With DFT (r2SCAN), we obtain for Hf8Pd7BeSn8 (space group #216) a calculated density of 10.39 g/cm3, an energy relative to the most stable decomposition products of 81 meV per atom, a cohesive energy of 5.20 eV per atom and a N(EF) of 0.42 per eV per atom. Calculations on TmCo3B2 (space group #191) with DFT (r2SCAN) yield a cell volume per atom of 10.5 Å3/atom. When it is measured, the volume is 10.85 Å³/atom (diffraction). Calculations on PtSc6Br10 (space group #2) with r2SCAN+rVV10 yield a calculated Kane energy parameter of the lowest vertical band-to-band transition of 0.09 eV. With r2SCAN+rVV10 with independent particles and HSE06's gap, at 589 nm, we obtain for K4ZrTe3Se (space group #62) a double refraction at 589 nm (if that is longer than the direct-gap wavelength) of 0.093 and a sub-direct-gap refractive index n(589 nm) of 2.26. With r2SCAN, of the electrons alone, at long wavelengths, we obtain for RbK2TbCl6 (space group #146) an optical index n of 1.544 and a birefringence of 0.005. Calculations on Li2CdZnP2 (space group P-4m2) with DFT (r2SCAN) yield a cell volume per atom of 17.1 Å3/atom. With r2SCAN+rVV10, we obtain for BaNi2P4 (space group #139) a total magnetic moment per atom of 0.00 μB/atom. Calculations on D024 TiPd3 (space group #194) with PBEsol, quasi-harmonic to first order yield an average αL (PBEsol, 300–1000 K) of 10.7 ppm/K, a PBEsol coefficient of linear thermal expansion (CLTE) at 300 K, averaged over the three axes of 10.3 ppm/K, a Grüneisen γ (PBEsol, 300 K) of 2.31 and an isochoric thermal pressure coefficient at 300 K calculated with the PBEsol functional of 6.29 MPa/K. Calculations on La4O2N2Se (space group #160) (temperature: 300) with DFT (r2SCAN) yield a lattice thermal conductivity along the most conductive direction at 300 K (BTE, r2SCAN) of 4.78 W/(m·K), a smallest principal value of the lattice thermal conductivity tensor at 300 K from the Boltzmann transport equation with r²SCAN of 3.58 W/(m·K), a lattice thermal conductivity anisotropy ratio κ_max/κ_min at 300 K (BTE, r2SCAN) of 1.34, a direction-averaged phonon thermal conductivity of the isotopically pure crystal at 300 K from the Boltzmann transport equation with r2SCAN of 4.40 W/(m·K), an average relative linewidth ⟨Γ/ω⟩ at 300 K from the r2SCAN phonon Boltzmann equation of 2.9 % and a relative coherence contribution to the lattice thermal conductivity at 300 K (BTE, r2SCAN) of 7 %. With r2SCAN+rVV10, we obtain for RbNaZnTe2 (space group #36) a cell volume per atom of 36.9 Å3/atom. Calculations on Hf4Ti2C (space group P-3m1) with DFT (r2SCAN) yield a calculated density of 10.65 g/cm3, a cohesive energy of 6.35 eV per atom and a N(EF) of 0.593 per eV per atom. Calculations on Sr2Mg3Hg5 (space group #127) with DFT (r2SCAN) yield a cell volume per atom of 25.0 Å3/atom. Calculations on Ta3O7F (space group #51) with r2SCAN+rVV10 yield a calculated density of 7.68 g/cm3, an energy relative to the most stable decomposition products of 42 meV per atom and a cohesive energy of 7.33 eV per atom. Calculations on NbRu3B (space group #221) with DFT (r2SCAN) yield a total magnetic moment per atom of 0.00 μB/atom. Calculations on Ca2MgPd2 (space group #71) with DFT (r2SCAN) yield a calculated density of 4.65 g/cm3, an energy relative to the most stable decomposition products of -12 meV per atom, a cohesive energy of 3.47 eV per atom and a N(EF) of 0.41 per eV per atom. With r2SCAN+D4, we obtain for NbS2BrCl (space group Cm) a highest hole effective mass in any crystal direction of 24.15 m0, a hole density-of-states effective mass of 4.64 m0, a splitting between the top two valence bands at the VBM of 0.15 eV, a smallest energy separation to the next band among states near the valence band maximum of 0.06 eV and an average in-plane hole effective mass of 0.93 m0. With r2SCAN with independent particles and HSE06's gap, where absorption reaches 1 per μm, we obtain for Li2TcN3 (space group #36) (remark: by direct transitions alone, 0.26 eV above the indirect gap) a photon energy at which the absorption coefficient reaches 1 μm⁻¹ of 2.71 eV. With r2SCAN+rVV10, we obtain for CsBi2ClF6 (space group Amm2) a calculated band gap of 5.08 eV. Calculations on Ti3Nb3HgIn (space group #25) with DFT (r2SCAN) yield a total magnetic moment per atom of 0.00 μB/atom. Calculations on Mg2Pt3O8 (space group #166) with DFT (r2SCAN) yield a heat of formation of -1.34 eV per atom. Calculations on YMg3Al5Si3N12 (space group #1) with r2SCAN, of the electrons alone, at long wavelengths yield an optical index n of 2.094 and a birefringence of 0.034. With DFT (r2SCAN), we obtain for Na2TmTl5 (space group #123) (remark: 4f moments left out) a total magnetic moment per atom of 0.00 μB/atom. Calculations on Ca4Yb (space group #194) with r2SCAN+rVV10 yield a calculated density of 2.68 g/cm3, an energy relative to the most stable decomposition products of 28 meV per atom, a cohesive energy of 2.20 eV per atom and a N(EF) of 1.01 per eV per atom. Calculations on BaMg2IrH8 (space group #166) with r2SCAN+rVV10 yield a calculated density of 4.95 g/cm3, an energy relative to the most stable decomposition products of 71 meV per atom, a cohesive energy of 3.11 eV per atom and a N(EF) of 0.19 per eV per atom.